TM gives Cd5S2Se2Te (No. 160) a volume of 28.2 Å³ per atom.
MACE-MPA-0 (machine-learned potential) gives Y2Co2Te (No. 187) a volume of 22.4 Å³ per atom.
r2SCAN+SOC predicts that orthorhombic WSnO4 has a volume of 13.8 Å³ per atom. Experimentally, WSnO4 (Pnna) has a volume of 13.65 Å³/atom (diffraction).
r2SCAN+D3(BJ) predicts that SrTa2O6 (strontium metatantalate) (No. 12) has a volume of 14.5 Å³ per atom. In the lab, SrTa2O6 (Pnma) shows a volume of 13.12 Å³/atom (diffraction).
DFT (PBEsol) gives La4Se3SPo2 (No. 8) a volume of 31.7 Å³ per atom.
PET-OMat-S (machine-learned potential) predicts that Ba4N2HBr (R-3m) (-0.75% biaxial strain in the (0001) plane) has a volume of 27.2 Å³ per atom.
OFR2 gives BaLaAl2O6 (No. 225) a volume of 11.2 Å³ per atom.
DFT (r2SCAN) predicts that Ba3MgTe4 (No. 221) has a volume of 40.7 Å³ per atom.
Stillinger-Weber (force field) predicts that wurtzite zinc telluride (under biaxial strain of +2.4% in the (10-10) plane) has a volume of 29.1 Å³ per atom. As measured, unstrained ZnTe (P63mc) has a volume of 27.59 Å³/atom (diffraction).
DFT (PBEsol) gives Ba2SrInN (P4/mmm) a volume of 31.5 Å³ per atom.
MACE-MPA-0+D3(BJ) (machine-learned potential) gives Li4Sn2Se3STe2 (No. 1) a volume of 25.8 Å³ per atom.
hybrid DFT (HSE06) gives KZn4P3 (R-3m) a volume of 20.3 Å³ per atom. As measured, it has a volume of 20.19 Å³/atom (200 K, diffraction).
GFN1-xTB (tight binding) predicts that 2H-WS2 (P63/mmc) (-2% biaxial strain in the (0001) plane) (remark: doubtful: it relaxed to a cell whose proportions differ from the given one's by over 8%) has a volume of 16.5 Å³ per atom. Measurements on unstrained WS2 (P63/mmc) find a volume of 17.68 Å³/atom (diffraction).
DFT (r2SCAN) predicts that Pd3Au (No. 25) has a volume of 15.6 Å³ per atom.
HISS predicts that Ti3In (Fmmm) has a volume of 17.8 Å³ per atom.
DFT (PBEsol) predicts that AgCu2Sn (No. 38) has a volume of 15.4 Å³ per atom.
DFT (PBEsol) gives InZnF3 (Pm-3m) a volume of 13.8 Å³ per atom.
DFT-LDA predicts that Ir2In3 (P-3m1) has a volume of 18.8 Å³ per atom.
r2SCAN+SOC gives Pd4S (P-421c) (+3.6% uniaxial strain along [100]) a volume of 15.1 Å³ per atom.
BEEF-vdW predicts that ScW2B4 (No. 71) has a volume of 10.1 Å³ per atom.
hybrid DFT (HSE06) predicts that MgPt3 (No. 69) has a volume of 15.3 Å³ per atom. In experiments on MgPt3 (P4/mmm), the volume is 14.00 Å³/atom (diffraction).
DFT (PBEsol) predicts that Mg4NbS4O (No. 8) has a volume of 15.6 Å³ per atom.
PET-MAD-S 1.6 (machine-learned potential) predicts that Nb2MoRu9 (No. 164) has a volume of 14.4 Å³ per atom.
DFT (PBEsol) gives AuAgF6 (P312) a volume of 14.6 Å³ per atom.
SOGGA gives W2RhAl (No. 139) a volume of 14.6 Å³ per atom.
optB88-vdW gives LiAgZnBr4 (No. 82) a volume of 28.2 Å³ per atom.
TM predicts that BaPt3Cu2 (No. 191) has a volume of 17.6 Å³ per atom.
optPBE-vdW predicts that WZn7 (No. 225) has a volume of 15.1 Å³ per atom.
hybrid DFT (HSE06) gives ordered Sn0.6Ge0.4 (No. 160) a volume of 30.0 Å³ per atom.
rVV10 gives NbS2 (R-3m) (at 0.5 GPa) a volume of 20.1 Å³ per atom.
DFT (PBEsol) predicts that AgAlS2 (R-3m) has a volume of 19.3 Å³ per atom. Experimentally, AgAlS2 (P3m1) has a volume of 18.14 Å³/atom (diffraction).
r2SCAN+D3(BJ) predicts that Hf3S2SeTe3 (No. 146) has a volume of 27.1 Å³ per atom.